| Crystal | Space group | Case | Method | Remark | Result | lab value |
|---|---|---|---|---|---|---|
| La2YLuO6 | P3m1 | -1.5% biaxial strain in the (0001) plane | PBE | - | strain-induced change in total energy 5.645 meV per atom; average in-plane stress (σxx + σyy)/2 (tensile > 0) -4.049 GPa | - |
| GaSb (gallium antimonide) | Pa-3, cubic | - | PBE | - | near-Fermi-level density of states (DOS, window half-width ≈ 0.4 eV) 0.172 states/eV per atom | - |
| ordered Cd0.5Zn0.5Te | P3m1, trigonal | - | LDA | - | mean atomic volume 30 Å3/atom | - |
| Ba2CrTeO6 | R-3m | - | PBE+U | - | mean atomic volume 15 Å3/atom | - |
| antiperovskite Li3OBr | Pm-3m | - | LDA | - | mean atomic volume 12 Å3/atom | volume = 13.35 Å³/atom (diffraction) |
| HfO6Sc2Sr | R32, rhombohedral | - | PBE | - | theoretical density 5.783 g/cm³; average nearest-neighbor distance ⟨dNN⟩ 2.052 Å; unit-cell edge length a 5.673 Å; length of lattice vector c 13.97 Å; ⟨d⟩ from the Hf site to its 3 NNs 1.990 Å | - |
| Mg2LaNi9 | R-3m | - | optB88-vdW | - | calculated energy band gap 0.0 eV | - |
| CuAu-ordered GaP0.5As0.5 | - | lattice fixed to that of Al2PAs | LDA | - | C33 125.7 GPa; C44 63.09 GPa; Poisson's ratio (Hill) 0.234; longitudinal wave velocity of the polycrystalline aggregate 5.486 km/s; S-wave velocity of the polycrystalline material 3.235 km/s; Debye temperature derived from elastic moduli 386.0 K | - |
| PbSi3 | P-3m1, trigonal | lattice fixed to that of SnSi3 | PBEsol | - | near-Fermi-level density of states (DOS, window half-width ≈ 0.2 eV) 0.184 states/eV per atom | - |
| O6Pb2SnZr | Cm, monoclinic | - | mBJ | - | calculated lowest direct bandgap 3.492 eV | - |
| Li2CuBi | Fm-3m | at 8 GPa | PET-MAD-S 1.6 (machine-learned potential) | without LO-TO splitting | highest Γ-point phonon frequency 398 cm^-1 | - |
| Ir5Y | P6/mmm, hexagonal | - | MACE-MPA-0 (machine-learned potential) | - | formation energy -0.3 eV/atom | - |
| CoSb2 (cobalt diantimonide) | Pnnm, orthorhombic | - | PBE | - | formation energy 0.0 eV/atom | CoSb2 (P21/c): formation enthalpy = -13 kcal/mol (single crystal, 298 K) |
| Pb3Si5 | C222, orthorhombic | - | LDA | - | formation energy 0.3 eV/atom | - |
| In3P2As | I-4m2 | - | MACE-MPA-0+D3(BJ) (machine-learned potential) | - | incompressibility 68 GPa | - |
| HgPbS2 | P-4m2, tetragonal | - | PBE | - | calculated energy band gap 0.5 eV | - |
| ZnPbSSe | P3m1 | - | rev-vdW-DF2 | - | formation energy -0.5 eV/atom | - |
| In3GaTeSe3 | Cm | +1% uniaxial strain along [001] | PBE+D3(BJ) | doubtful: the gap is so narrow that the bands may be inverted | average electron effective mass 0.06 m_e | - |
| hcp titanium | - | - | PBE | - | mean atomic volume 17 Å3/atom | volume = 17.64 Å³/atom (diffraction) |
| S3SnTeTi | P3m1, trigonal | (0001) biaxial strain, ε∥ = +1%, ε⊥ = 0 | PBE+D3(BJ) | - | strain-induced change in total energy 1.647 meV per atom; average in-plane stress (σxx + σyy)/2 (tensile > 0) 1.371 GPa | - |
| Cl6Cs2RbY | Fm-3m, cubic | - | GLLB-SC | doubtful | directional harmonic mean hole mass ⟨1/mh*⟩⁻¹ 3.800 m_e | - |
| Cd2ZnF6 | Immm | - | rev-vdW-DF2 | - | theoretical density 5.974 g/cm³; average nearest-neighbor distance ⟨dNN⟩ 2.231 Å; unit-cell edge length a 3.804 Å; unit-cell parameter b 5.328 Å; length of lattice vector c 11.09 Å; ⟨d⟩ from the Cd site to its 6 NNs 2.335 Å | - |
| FePtNi2 | P2/m | +1.5% biaxial strain in the (010) plane | PBEsol | - | near-Fermi-level density of states (DOS, window half-width ≈ 0.4 eV) 0.955 states/eV per atom; spin polarization ratio near the Fermi energy -49.95 %; largest single-site spin moment (m_max) 2.967 μB; strain-induced change in total energy 3.930 meV per atom; average in-plane stress (σxx + σyy)/2 (tensile > 0) 3.482 GPa | - |
| AsCd2Cl | P3m1, trigonal | - | r2SCAN | doubtful: it includes the strain energy of another functional's geometry | formation energy -0.5 eV/atom | - |
| hexagonal lanthana | - | [1-100]–[11-20] shear strain: +2.25% | PBEsol | without LO-TO splitting | highest Γ-point phonon frequency 439 cm^-1 | unstrained La2O3 (P-3m1): highest zone-centre phonon = 408 cm⁻¹ (single crystal, Raman spectroscopy) |
| Hf3S4Se2 | P-3m1, trigonal | - | PBE+D3(BJ) | - | incompressibility 38 GPa | - |
| rock salt hafnium mononitride | Fm-3m, cubic | - | PBEsol | - | formation energy -2.0 eV/atom | formation enthalpy = -369.3 kJ/mol (298 K) |
| ordered Ba0.5Sr0.5O | Imma, orthorhombic | ordered C2/m structure | LDA | - | formation energy -2.9 eV/atom | - |
| Hf3Bi2S3 | P-62m | - | PBE | - | near-Fermi-level density of states (DOS, window half-width ≈ 0.2 eV) 0.224 states/eV per atom | - |
| ordered Sc0.25Ga0.75N | Pm-3m, cubic | (110) biaxial strain, ε∥ = +1.5%, ε⊥ = 0 | GFN1-xTB (tight binding) | without LO-TO splitting | highest Γ-point phonon frequency 389 cm^-1 | - |
| AlInO3 | R-3, rhombohedral | lattice fixed to that of GaAlO3 | PBEsol | - | calculated energy band gap 3.0 eV | - |
| Mo3NbS3Se2Te3 | Pm, monoclinic | [100] axis strained uniaxially by +1.5% | PBE+D3(BJ) | - | strain-induced change in total energy 1.639 meV per atom; uniaxial stress σ (positive in tension) 1.968 GPa | - |